Simulation summary

1. NiTe₇Se₈O₃₂ (space group P1, triclinic): r2SCAN meta-GGA computed band gap 2.3 eV
2. TlCuTe (space group P-6m2): r²SCAN+rVV10 computed band gap 0.0 eV
3. MnSi₂Se₄ (space group R3̄m, rhombohedral): r²SCAN+rVV10 computed band gap 0.0 eV
4. MgZn₄O₅ (space group P3m1, trigonal): DD-r²SCANH with spin-orbit coupling computed band gap 3.8 eV [experiment: Mg0.2Zn0.8O (wurtzite, P63mc): band gap 3.58 eV (film, 300 K, UV-Vis transmittance and reflectance)]
5. Zn₃InAlO₆ (space group R3m, rhombohedral): DD-RSH-CAM with spin-orbit coupling computed band gap 4.7 eV
6. HgBiAs (space group Pmn2₁, orthorhombic): r²SCAN+rVV10 computed band gap 0.0 eV
7. BaTb2MgO5 (space group Pnma): HSE06 hybrid DFT (remark: 4f levels left out) computed band gap 5.0 eV
8. Cu₄S₃I (space group P3m1, trigonal): r²SCAN+rVV10 computed band gap 0.0 eV
9. AgZnGaS3 (space group Cm): DD-RSH-CAM with spin-orbit coupling computed band gap 2.4 eV
10. Ca₄Hg₃Sb (space group Im3̄m, cubic): r2SCAN meta-GGA computed band gap 0.0 eV
11. SrBe₂N₂ (space group I4/mcm, tetragonal), start: r²SCAN: GW (G0W0@r²SCAN) computed band gap 3.6 eV
12. Co₂VSe₃ (space group P2₁/m, monoclinic): r²SCAN+rVV10 computed band gap 0.0 eV
13. SrCu₂GeS₄ (space group P3₂21, trigonal): HSE06 hybrid DFT computed band gap 2.4 eV [experiment: SrCu2GeS4 (trigonal): band gap 2.8 eV]
14. K2Cu3Ge5O14 (space group P-1): r²SCAN+U computed band gap 2.3 eV
15. BiSbTe₃ (space group P2/m, monoclinic): HSE06 hybrid DFT computed band gap 0.6 eV
16. Si2Se (space group Cmcm): r²SCANh computed band gap 0.6 eV